Compound, Space group, Case, Functional, Remark, Result, measured
Sc2Ni2Ge3, Cmcm, "-1.5% biaxial strain in the (001) plane, other dimensions held", r2SCAN meta-GGA, -, density of states N(E) averaged over approximately EF ± 0.4 eV 0.426 states/eV per atom; energy difference ΔE with respect to the unstrained lattice 6.684 meV/atom; avg. in-plane stress (+ = tension) -4.723 GPa, -
PtHg4Cu3, Pmmm, -, r²SCAN-L, -, calculated Eg 0.00 eV, -
Cs2CuTe2, "C2/m, #12", -, HSE06 hybrid DFT, -, density of states N(E) averaged over approximately EF ± 0.2 eV 0.296 states/eV per atom, -
Ge6Hf2Ta, "C222, #21", -, MACE-MPA-0 (machine-learned potential), -, bulk modulus B0 148 GPa, -
Ca6HfS8, "Fm-3m, #225", "+3% strain along the [111] axis, no transverse cell relaxation", MACE-MPA-0 (machine-learned potential), -, energy difference ΔE with respect to the unstrained lattice 5.944 meV/atom; uniaxial normal stress (compression negative) 2.564 GPa, -
CuGa2Rh4Zn, "I4mm, #107", -, PET-MAD-S 1.6 (machine-learned potential), -, atomic volume 13.2 Å³/atom, -
HfS6Sn2, -, "2D form, in-plane strain: +1.2%, biaxial", r2SCAN meta-GGA, -, electron affinity 5.62 eV, -
HgCdTeSe, P4/mmm, -, GGA-PBEsol, -, atomic volume 24.9 Å³/atom, -
HfPtTe6Zr, "P3m1, #156", -, r²SCAN+rVV10, -, density of states N(E) averaged over approximately EF ± 0.2 eV 0.228 states/eV per atom, -
C4H5N3O2, "P1, #1", under uniaxial strain of +2% in the [010] direction, r²SCAN+D3(BJ), -, atomic volume 9.4 Å³/atom, "unstrained C4H5N3O2 (P1): volume = 9.69 Å³/atom (105 K, diffraction)"
LaLuN2, P4/mmm, -, r2SCAN meta-GGA, -, bulk modulus B0 150 GPa, -
GdMg2Ni9, "R-3m, #166", -, LDA (VWN), doubtful, spin polarisation in the vicinity of the Fermi level 1.74 %, -
Pd2Sn3, "P63/mmc, #194", -1.5% equibiaxial strain in (10-10), HSE06 hybrid DFT, -, density of states N(E) averaged over approximately EF ± 0.2 eV 0.260 states/eV per atom; energy difference ΔE with respect to the unstrained lattice 4.267 meV/atom; avg. in-plane stress (+ = tension) -2.020 GPa, -
BeHg2SeTe2, "P3m1, #156", -, HSE06 hybrid DFT, -, "calculated direct gap Eg,dir 0.498 eV", -
Ag2MoBr6, R-3, +1% uniaxial strain along [11-20], PBEsol+DMFT, -, largest screened d-shell local moment in the paramagnetic phase 2.191 μ_B; maximum instantaneous local moment of a d shell 2.619 μ_B, -
HfO6Pd2, "P-31m, #162", -, DFT-LDA, -, atomic volume 10.8 Å³/atom, -